DFT results

NbSiC2 (#160) was studied in PET-OMat-S (machine-learned potential) (remark: without LO-TO splitting), where its top optical phonon equals 702 cm-1.
Within PBEsol, ordered Mg0.25Zn0.75O (#8) (+1% axial strain in the [001] direction) is found to have a mean electron mass of 0.20 m_e.
WMoS2Se2 (#187) (under biaxial strain of +3.6% in the (0001) plane, other dimensions fixed) was studied in PBE+D3(BJ), where its energy relative to the unstrained cell equals 36.53 meV/atom and its mean in-plane stress, positive in tension equals 8.102 GPa.
cesium orthovanadate (#121) was studied in revPBE, where its computed band gap equals 3.5 eV.
Mo6PbS8 (#148) was studied in LDA, where its energy of formation equals -0.9 eV/atom.
Within Tersoff (force field), Ge2Si (P3m1) (+0.75% uniaxial strain along [11-20]) is found to have a volume of 22 Å³/atom.
Within PET-MAD-S 1.6 (machine-learned potential), Ga2AlSb3 (#119) is found to have a bulk modulus of 50 GPa.
Within PBEsol, HfW3Mo2N6 (P-3m1) (at 4 GPa) is found to have a computed band gap of 0.0 eV.
Within r2SCAN, Pd3La3TlGa2 (P-6) is found to have a density of states within about 0.2 eV of the Fermi level of 0.646 states/eV per atom.
ThCr2Si2-type BaRh2As2 (I4/mmm) was studied in r2SCAN, where its density of states within about 0.2 eV of the Fermi level equals 0.609 states/eV per atom.
Within PBEsol+D3(BJ), CsCl-type LaZn (Pm-3m) is found to have an energy of formation of -0.3 eV/atom. Experiment gives it a formation enthalpy of -60 kJ/mol (give or take 0.053, at 298 K, by solution calorimetry in tin).
wurtzite GaP (P63mc) was studied in AM05, where its bulk modulus equals 83 GPa. Experiment gives GaP (F-43m) a bulk modulus of 91.43 GPa.
PdNiGeSi (Pmn21) (+1.6% biaxial strain in the (001) plane) was studied in CHGNet 0.3.0 (machine-learned potential), where its volume equals 14 Å³/atom.
Within PET-OMat-S+D3(BJ) (machine-learned potential), PSe (#164) (+0.75% axial strain in the [11-20] direction) is found to have an energy relative to the unstrained cell of 0.167 meV/atom and a uniaxial stress, positive in tension of 0.403 GPa.
Ga2NP (#187) was studied in PBE+D3(BJ), where its energy of formation equals 0.4 eV/atom.
tricalcium tungstate (#148) (biaxial ε_∥ = +2%, (0001) plane) was studied in r2SCAN, where its lattice constant a equals 9.577 Å, its lattice constant c equals 10.77 Å, its density equals 4.661 g/cm³, its mean distance to the nearest neighbour equals 2.049 Å, its shortest distance from W to its first shell of neighbours equals 1.939 Å and its longest distance from W to its first shell of neighbours equals 1.945 Å.